Simulation summary

* IrPt (space group P4/nmm, tetragonal), Cu_{Ir}, 1 in 16: r2SCAN meta-GGA (remark: doubtful: the average over energy may be far from the value at the Fermi level itself, and can even change the other way) density of states within about 0.4 eV of the Fermi level 1.055 states/eV per atom
* (110)-oriented ordered PbSe0.75Te0.25 surface (space group P4/mmm, tetragonal), 12.4 Å film: r2SCAN meta-GGA electron affinity 3.46 eV
* Ta6WC7 (space group C2/m, monoclinic): SevenNet-0 (machine-learned potential) volume 11.1 Å³ per atom
* Zr4S5SeTe2 (space group Pm, monoclinic), Br_{S} (site 5 of 5), 1 in 15: rVV10 substitution energy 0.09 eV
* Bi2Sb2Ga2Te9 (space group C2/m, monoclinic): SOGGA theoretical band gap 0.00 eV
* WC-type ZrSe, neutral Se_{Zr}, 54-atom cell, Se-rich: DFT-LDA (remark: doubtful: it includes the strain energy of another functional's geometry) formation energy 0.89 eV
* (100)-oriented Ru3Ga2Al surface (space group Cmmm, orthorhombic), 4.2 Å film: r2SCAN meta-GGA theoretical band gap 0.00 eV
* ErTiGe (space group P4/nmm, tetragonal): WC density of states within about 0.2 eV of the Fermi level 6.140 states/eV per atom, spin polarisation near the Fermi level -85.22 %, largest spin moment on one atom 2.507 μB [experiment: ordered moment 8.6 μB (for Er, 2 K, neutron powder diffraction)]